| crystal | symmetry | case | method | remark | result | experiment |
|---|---|---|---|---|---|---|
| AsCNb2 MAX phase | P63/mmc | +0.75% biaxial strain in the (0001) plane | DFT (PBEsol) | - | atomic volume 14.1 Å³ per atom | - |
| Al5Co2MnPtAu | Pm | on the lattice of Al5Co2MnPtNi | DFT-LDA | - | theoretical band-gap energy 0.00 eV | - |
| HfS2Se6Sn3 | - | isolated sheet | PBE0@PBE | - | theoretical band-gap energy 1.63 eV | - |
| GeO6Ti2 | C2 | - | DFT (PBEsol) | - | K_0 9 GPa | - |
| Al2BiO6Sc | R3 | +1.6% uniaxial strain along [0001] | DFT (PBE) | - | conduction-band effective mass 0.68 m₀ | - |
| AsNa3Se4 | I-43m | - | DFT (PBEsol) | - | lowest Γ-point phonon frequency excluding acoustic modes (imaginary reported as negative) 54.11 cm^-1 | - |
| InO3Sc | R3c | -1.2% biaxial strain in the (0001) plane | PET-MAD-S 1.6 (machine-learned potential) | - | atomic volume 12.1 Å³ per atom | - |
| Hg4As | R-3m | - | r2SCAN meta-GGA | doubtful: it includes the strain energy of another functional's geometry | E_f 0.26 eV atom⁻¹ | - |
| PtS2Se2Zr | - | isolated sheet | MS2 | - | theoretical band-gap energy 0.91 eV | - |
| β-silicon nitride | - | +2.25% uniaxial strain along [0001], other dimensions held | HSE06@PBE | - | theoretical lowest direct band-gap energy E_dir 5.626 eV | unstrained Si3N4 (c (cubic), Fd-3m): band gap 4.8 eV |
| BiCl9K3Sb | P3m1 | - | DFT (PBE) | - | E_f -1.41 eV atom⁻¹ | - |
| CoHfMn | Imma | - | optB88-vdW | not the ground state; doubtful: it includes the strain energy of another functional's geometry | E_f -0.34 eV atom⁻¹ | - |
| Li6NbAsO8 | P2 | +3% uniaxial strain along [010] | DFT (PBEsol) | - | conduction-band effective mass 1.38 m₀ | - |
| Pb4Ta3Zr3 | Amm2 | - | DFT (PBE) | - | near-Fermi-level density of states (DOS, window half-width ≈ 0.2 eV) 0.545 states/eV per atom | - |
| AgAs2CuEu2 | P-6m2 | - | DFT (PBEsol) | doubtful | near-Fermi-level density of states (DOS, window half-width ≈ 0.2 eV) 0.796 states/eV per atom; spin polarisation near the Fermi level 94.95 % | - |
| GaTe | R3m | - | PBE+D3(BJ) | - | atomic volume 29.8 Å³ per atom | GaTe (C2/m): volume 29.94 Å³/atom (diffraction) |